First-principles data

CsCaScF6 [P-6] | DD-r2SCANH | theoretical band gap Eg 11.2 eV
IrRh3Cu [Cm] | PBEsol | theoretical band gap Eg 0.0 eV
PbSn3S4 [Cmmm] | PBEsol | theoretical band gap Eg 0.0 eV
3R-MoS2 [R3m], +3.6% shear strain between [1-100] and [0001] | GFN1-xTB (tight binding) (remark: doubtful: it relaxed to a cell whose proportions differ from the given one's by over 8%) | theoretical band gap Eg 1.0 eV
CuAu2In4 [R-3m, no. 166] | PBEsol | theoretical band gap Eg 0.0 eV
NiSbAs [P21/c, no. 14] | HSE03 | theoretical band gap Eg 0.0 eV
AgGaAl5 [P4/mmm, no. 123] | N12 | theoretical band gap Eg 0.0 eV
RbPN2 [Fd-3m] | r2SCAN | theoretical band gap Eg 3.5 eV
In2Ga2STe2Se [Pm, no. 6] | HSE06+D3(BJ) | theoretical band gap Eg 1.0 eV
CsSbN [C2/m, no. 12] | HSE06 (remark: doubtful: it relaxed to a cell whose proportions differ from the given one's by over 8%) | theoretical band gap Eg 0.0 eV
SiSH2 [Cm, no. 8] | LDA | theoretical band gap Eg 1.7 eV
CdZn4Se2Te3 [R3m] | r2SCAN+D3(BJ) | theoretical band gap Eg 1.1 eV
InAl4N5 [R-3m], +1.6% biaxial strain in the (0001) plane | HSE06 | theoretical band gap Eg 4.0 eV [measured: Al0.8In0.2N (alloy, P63mc): band gap = 4.24 eV (film, along c, 300 K, spectroscopic ellipsometry)]
La3Au [P4/mmm, no. 123] | HSE06 | theoretical band gap Eg 0.0 eV
ordered K1.5Na0.5Se [P-4m2, no. 115] | HSEsol | theoretical band gap Eg 2.8 eV
B2CSe [I-42d, no. 122] | evGW0@r2SCAN | theoretical band gap Eg 1.7 eV